Calculated properties

Compound; Space group; Case; Functional; Remark; Result; measured
rhombohedral KRhSe₂; R-3m; -; MGGAC; -; "computed widest gap near the Fermi level 1.525 eV; computed gap between filled and empty levels 1.525 eV"; -
Ag5PO4Se; P4/nmm; Sb substituting for P, 1 in 4; HSE06; -; "computed widest gap near the Fermi level 1.155 eV; computed gap between filled and empty levels 1.155 eV"; -
CuInGeO4; Cc; Cr substituting for Ge, 1 in 4; HSE06; -; "computed widest gap near the Fermi level 1.334 eV; computed gap between filled and empty levels 1.334 eV; net spin moment of the cell 2 μB"; -
orthorhombic CaHf₂N₄Zn; Cmcm; In_Zn, 1 out of 4; r2SCAN+SOC; -; "computed widest gap near the Fermi level 1.008 eV; computed gap between filled and empty levels 0.000 eV"; -
chalcopyrite copper aluminum selenide; -; -; RS-DDH; -; "computed widest gap near the Fermi level 2.272 eV; computed gap between filled and empty levels 2.272 eV"; band gap 2.6 eV
Cs3MnCl5; I4/mcm; neutral Cl vacancy (next to 6 Cs), 36-atom cell; DD-r2SCANH; -; "computed widest gap near the Fermi level 5.951 eV; computed gap between filled and empty levels 1.326 eV; net spin moment of the cell 19 μB; largest spin moment on one atom 4.538 μB"; -
Cs4TlCl5; I4; -; CAM-B3LYP; -; "computed widest gap near the Fermi level 8.050 eV; computed gap between filled and empty levels 8.050 eV"; -
triclinic Ag₃F₁₂Sb; P-1; neutral V_Ag (2-fold site), 32-site supercell; HSE06; -; "computed widest gap near the Fermi level 1.481 eV; computed gap between filled and empty levels 1.481 eV; net spin moment of the cell 1 μB; largest spin moment on one atom 0.674 μB"; -
tetragonal ordered Mg₀.₄Cd₀.₆Se; I-4m2; I_Se (site 1 of 3), 1 out of 25; HSE06; -; "computed widest gap near the Fermi level 2.124 eV; computed gap between filled and empty levels 0.000 eV"; -
orthorhombic Al₃As₂Ga₃Sb₄; Pmm2; -; HSE06; -; "computed widest gap near the Fermi level 0.856 eV; computed gap between filled and empty levels 0.856 eV"; -
triclinic ordered AlP₀.₅As₀.₅; P1; neutral Hᵢ, 32-site supercell; DD-RSH-CAM; -; "computed widest gap near the Fermi level 1.236 eV; computed gap between filled and empty levels 0.000 eV"; -
X1-lutetium monosilicate; -; Ce_Lu (site 2 of 2), 1 out of 8; HSE06; doubtful; computed widest gap near the Fermi level 3.572 eV; undoped Lu2SiO5 (C2/c): optical gap 6.6 eV (8 K)